DFT results

[PBE] orthorhombic Ir2NiAgAl8 (C222, orthorhombic): DOS near EF (about ±0.4 eV) = 0.445 states/eV per atom
[PBE] cubic MoSTe (F-43m, cubic) (remark: doubtful: the average over energy may be far from the value at the Fermi level itself, and can even change the other way): DOS near EF (about ±0.4 eV) = 0.697 states/eV per atom
[PBEsol] trigonal WCrN2 (P3m1, trigonal): net spin moment = 0.45 μ_B/atom
[MACE-MPA-0 (machine-learned potential)] HfTiN2 (P-6m2), +2.25% shear strain between [11-20] and [1-100]: elastic strain energy = 2.904 meV atom⁻¹, tangential stress = 3.893 GPa
[PBE+D3(BJ)] YLuCl6 (C2): lowest q = 0 optical phonon frequency ν_opt (minus sign if imaginary) = 49.02 cm⁻¹
[PBEsol] MgZnAsF (P-6m2) (remark: without LO-TO splitting): top zone-centre optical mode = 321 cm⁻¹
[MACE-MPA-0 (machine-learned potential)] GdNiAl3 (I4mm): lowest q = 0 optical phonon frequency ν_opt (minus sign if imaginary) = 89.99 cm⁻¹
[PET-OMAD-S (machine-learned potential)] cubic WNi2Al (Fm-3m, cubic), external pressure of 16 GPa: lowest q = 0 optical phonon frequency ν_opt (minus sign if imaginary) = 170.3 cm⁻¹
[AM05] 4H-SiC (P6_3mc, hexagonal), ε_biax = +3% in the (0001) plane: calculated minimum direct band gap = 3.146 eV; vs experiment: unstrained SiC (3C, F-43m): smallest direct gap = 6.0 eV (298 K)
[PET-MAD-S 1.6 (machine-learned potential)] NaCuB2Te4 (I422): V/N = 22.2 A^3/atom
[PBEsol] orthorhombic AgBi2 (Cmcm, orthorhombic): distance from Bi to its farthest first-shell neighbor = 3.458 Å
[PBEsol] trigonal Fe8PtNi3 (P-3m1, trigonal), under uniaxial strain of -0.75% in the [0001] direction: DOS near EF (about ±0.4 eV) = 1.144 states/eV per atom, spin polarization near the Fermi level = -47.10 %, largest atomic spin magnetic moment = 2.627 μB, elastic strain energy = 0.737 meV atom⁻¹, tension-positive uniaxial stress = -2.244 GPa
[LDA] tetragonal ordered Zr0.5Ti0.5O2 (I-4m2, tetragonal), ε_biax = -2% in the (001) plane: elastic strain energy = 8.900 meV atom⁻¹, ⟨σ∥⟩ (tension positive) = -5.508 GPa
[PBEsol] ilmenite-type MnSnO3, applied [11-20]–[0001] shear of +0.75% (remark: not the ground state): net spin moment = 1.00 μ_B/atom
[r2SCAN] half-Heusler HfPdSn: V/N = 21.1 A^3/atom; vs experiment: volume = 20.83 Å³/atom (diffraction)
[optB86b-vdW] hexagonal SiO2 (P6_222, hexagonal): calculated minimum direct band gap = 5.701 eV; vs experiment: SiO2 (P42/mnm): optical gap = 8.75 eV (single crystal, 290 K, optical absorption threshold)